First-principles data

Within DFT (r2SCAN), SnInCuS₄ (P4₁22, no. 91) is found to have an enthalpy of formation of -0.6 eV per atom. Within r²SCANh, VCa₃N₃ (Cmcm, no. 63) is found to have a theoretical E_g^dir of 1.85 eV, a density of 3.21 g/cm^3 and a formation energy ΔE_cp relative to the most competing phases of -56 meV/atom. the (310) Ga₂Pt₄Ca surface (P4₂/mnm, no. 136) was studied in DFT (PBEsol), where its surface formation energy equals 1.6 J m-2. Within DFT (r2SCAN), PbZr₃O (Cmcm, no. 63) is found to have a density of 8.84 g/cm^3, a formation energy ΔE_cp relative to the most competing phases of 120 meV/atom, a cohesive energy (E_coh) of 5.80 eV per atom and an electronic DOS g(E_F) of 0.71 per eV per atom. Within DFT (r2SCAN), Ni48B15S (Cm) (no spin) is found to have an enthalpy of formation of -0.2 eV per atom. CuC₃N₃H₄Br (P1̄, no. 2) was studied in r²SCAN+D4, where its enthalpy of formation equals -0.1 eV per atom. Ni₅Zn₄Te₃O₁₈ (P3, no. 143) was studied in r²SCAN+U, where its rigidity modulus equals 64 GPa and its E equals 171 GPa. The (11-20) surface of ScHf (P-6m2) was studied in DFT (r2SCAN), where its surface formation energy equals 1.6 J m-2. Within r²SCAN+U, Mo₂ZnO₄ (Fd3̄m, no. 227) is found to have a density of 6.34 g/cm^3 and a formation energy ΔE_cp relative to the most competing phases of -16 meV/atom. the (100) Ti₄BaO₆ surface (P4/mmm, no. 123) was studied in DFT (r2SCAN), where its surface formation energy equals 1.1 J m-2. V3O5 (P2/c) was studied in r²SCAN+U (on a learned potential's structures, which DFT didn't relax again where its forces were small, with any size correction from that potential's own relaxations), where its migration energy E_m of Cu_i along the easiest route equals 0.748 eV. Within DFT (PBEsol), β-CdP₂ is found to have a cell volume per atom of 23 Å3/atom. When CdP2 (P43212) is measured, the volume is 23.04 Å³/atom (diffraction). Within r²SCAN+rVV10, a neutral Mg vacancy in MgHgSe2 (Pmn21) (Mg-rich) is found to have an energy of formation of 4.8 eV. Ga₃Ta₂Zr₃ (P6₃/mcm, no. 193) (face: (1 0 0)) was studied in r²SCAN+rVV10, where its (100) surface energy (lowest-energy termination) equals 2.08 J m-2. ZrMgO₃ (R3c, no. 161) was studied in hybrid DFT (HSE06), where its theoretical E_g^dir equals 6.53 eV, its density equals 4.75 g/cm^3 and its formation energy ΔE_cp relative to the most competing phases equals 42 meV/atom. Within DFT (r2SCAN), the (121) In₂CdGeAs₄ surface (I4̄, no. 82) is found to have a surface formation energy of 0.6 J m-2. Ag4ZnGe2S7 (Cc) was studied in hybrid DFT (HSE06), where its cell volume per atom equals 22 Å3/atom. Ga₂GeTe (I4̄2d, no. 122) was studied in hybrid DFT (HSE06), where its theoretical VBM–CBM gap equals 1.0 eV. The (101) surface of Ca3ZnO (Imma) was studied in DFT (r2SCAN) (remark: on the Ca3O2 side of (101), next to Ca), where its r2SCAN H₂(g) dissociative chemisorption barrier equals 0.32 eV and its E_TS for H₂ dissociation in r2SCAN equals 0.32 eV. the (110) Ga₂Ba₃O₆ surface (I4/mmm, no. 139) was studied in DFT (r2SCAN), where its surface formation energy equals 0.7 J m-2. Within DFT (r2SCAN), Al in dilute solid solution in Co₁₀GeB₃ (Fm3̄m, no. 225) is found to have a dissolution energy of aluminum of -1.07 eV, a dissolution energy of aluminum at saturation of 0.00 eV and a relaxation volume of the Al solute of 0.8 Å³. Y7ScCr8Te8O48 (P-1) was studied in r²SCAN+U, where its cell volume per atom equals 12 Å3/atom. RuMn₂Ba₃O₉ (R3̄m, no. 166) was studied in DFT (r2SCAN), where its enthalpy of formation equals -2.4 eV per atom. ZrIr (Cmcm) was studied in DFT (r2SCAN), where its density equals 12.86 g/cm^3, its formation energy ΔE_cp relative to the most competing phases equals -124 meV/atom, its cohesive energy (E_coh) equals 7.36 eV per atom and its electronic DOS g(E_F) equals 0.33 per eV per atom.